{"compound": "NaLiY2S4", "space_group": "Cm", "method": "DFT-PBEsol", "formation enthalpy [eV atom⁻¹]": -1.9}
{"compound": "Ge2TeSe", "space_group": "Pmc21", "method": "PET-OMAD-S (machine-learned potential)", "remark": "doubtful: it includes the strain energy of another functional's geometry", "formation enthalpy [eV atom⁻¹]": -0.1}
{"compound": "rhombohedral bismuth aluminum oxide BiAlO3", "space_group": "R3m", "system": "+1% biaxial strain in the (0001) plane", "method": "HSE06@PBE", "computed direct gap E_g,dir [eV]": 4.058}
{"compound": "orthorhombic Sn2HfSiO8", "space_group": "Cmm2", "method": "SevenNet-0 (machine-learned potential)", "bulk modulus B [GPa]": 202}
{"compound": "orthorhombic CdSnSeTe", "space_group": "Pmm2", "system": "on the lattice of CdZnSeTe", "method": "DFT (LDA)", "mean nearest-neighbor separation [Å]": 2.518, "mean distance d_avg of the 4 nearest atoms from the Sn site [Å]": 2.695}
{"compound": "CoNiSi2", "space_group": "P21", "method": "MACE-MPA-0 (machine-learned potential)", "atomic volume [Å3/atom]": 11}
{"compound": "rhombohedral PbCdSeTe", "space_group": "R3m", "system": "+1.6% uniaxial strain along [0001]", "method": "DFT-r2SCAN", "lattice constant a [Å]": 4.304, "unit-cell edge length c [Å]": 21.55, "D_calc [g/cm³]": 7.581, "mean nearest-neighbor separation [Å]": 2.989, "smallest first-neighbour distance of selenium [Å]": 2.870, "mean transverse normal strain [%]": -0.529}
{"compound": "tetragonal titanium niobium oxide Ti3NbO8", "space_group": "P-4m2", "method": "DFT-PBE", "remark": "doubtful: it includes the strain energy of another functional's geometry", "formation enthalpy [eV atom⁻¹]": -3.0}
{"compound": "cubic intermetallic MnRhNiSn", "space_group": "F-43m", "system": "at 15 GPa", "method": "DFT-PBEsol", "density of electronic states g(E) within roughly 0.2 eV on either side of the Fermi level [states/eV per atom]": 0.707, "average Fermi velocity [10⁵ m/s]": 4.050, "spin polarization near the Fermi level [%]": -30.91, "maximum spin magnetic moment on a single atom [Bohr magnetons]": 3.462}
{"compound": "MoReS2Se2", "space_group": "P-6m2", "method": "PBE+D3(BJ)", "lattice constant a [Å]": 3.150, "unit-cell edge length c [Å]": 12.52, "D_calc [g/cm³]": 7.781, "mean nearest-neighbor separation [Å]": 2.468, "smallest first-neighbour distance of selenium [Å]": 2.533, "largest Se–ligand distance in the first coordination shell [Å]": 2.533}
{"compound": "monoclinic intermetallic MnFe2CoNi2", "space_group": "P2/m", "system": "+1.6% uniaxial strain along [010], other dimensions held", "method": "DFT-PBE", "mean nearest-neighbor separation [Å]": 2.470, "smallest first-neighbour distance of cobalt [Å]": 2.495, "largest Co–ligand distance in the first coordination shell [Å]": 2.949}
{"compound": "trigonal Hf2VCN2", "space_group": "P3m1", "system": "on the lattice of Ti2VCN2", "method": "DFT-PBE", "mean nearest-neighbor separation [Å]": 2.087, "mean distance d_avg of the 6 nearest atoms from the Hf site [Å]": 2.152}
{"compound": "TiTa3Ru4", "space_group": "Cmmm", "method": "DFT-PBE", "atomic volume [Å3/atom]": 16}
{"compound": "Ru", "system": "+2% biaxial strain in the (0001) plane", "method": "GFN1-xTB (tight binding)", "atomic volume [Å3/atom]": 15, "observed": "unstrained Ru (P63/mmc): volume = 13.57 Å³/atom (diffraction)"}
{"compound": "cubic strontium tin telluride SrSn3Te4", "space_group": "Pm-3m", "method": "DFT-PBE", "remark": "doubtful: the gap is so narrow that the bands may be inverted", "electron effective mass [m₀]": 0.11}
{"compound": "rutile SnO2", "system": "+3% uniaxial strain along [001]", "method": "DFT-PBEsol", "lowest Γ-point phonon frequency excluding acoustic modes (imaginary reported as negative) [cm^-1]": 110.2}
{"compound": "cubic Zr3SiO8", "space_group": "P-43m", "system": "+3.6% uniaxial strain along [110], other dimensions held", "method": "DFT-PBEsol", "E_strained − E_unstrained [meV per atom]": 13.41, "applied uniaxial stress (σ > 0 for tension) [GPa]": 11.35}
{"compound": "rhombohedral CuPb4Se4S4", "space_group": "R3m", "method": "DFT (LDA)", "density of electronic states g(E) within roughly 0.4 eV on either side of the Fermi level [states/eV per atom]": 0.576}
{"compound": "TiW", "space_group": "Cmmm", "system": "-1% biaxial strain in the (001) plane", "method": "MACE-MPA-0 (machine-learned potential)", "atomic volume [Å3/atom]": 16}
{"compound": "monoclinic magnesium cadmium manganese sulfide MgCd2MnS4", "space_group": "Pm", "method": "DFT-PBEsol", "harmonic mean of the directional hole effective masses [m₀]": 0.506, "G_H [GPa]": 16.67, "Young's modulus E in the Hill approximation [GPa]": 45.83, "maximum spin magnetic moment on a single atom [Bohr magnetons]": 4.235}
{"compound": "monoclinic intermetallic CoNi2Pt", "space_group": "P2/m", "method": "EAM (force field)", "G_H [GPa]": 65.47, "Young's modulus E in the Hill approximation [GPa]": 177.2, "Hill-averaged Poisson ratio": 0.353, "polycrystalline longitudinal sound velocity [km/s]": 4.662, "isotropic aggregate V_S [km/s]": 2.221, "θ_D from elastic constants [K]": 328.4}
{"compound": "monoclinic platinum nickel oxide PtNiO4", "space_group": "C2/m", "system": "-2% biaxial strain in the (100) plane", "method": "PBE+D3(BJ)", "computed direct gap E_g,dir [eV]": 0.534}
{"compound": "B2 CoAl", "space_group": "Pm-3m", "system": "at 2.5 GPa", "method": "revTPSS", "density of electronic states g(E) within roughly 0.2 eV on either side of the Fermi level [states/eV per atom]": 0.364}
{"compound": "tetragonal ordered MgHf0.5Zr0.5O3", "space_group": "P4/mmm", "method": "SevenNet-l3i5+D3(BJ) (machine-learned potential)", "remark": "without LO-TO splitting", "highest Γ-point phonon frequency [cm^-1]": 849}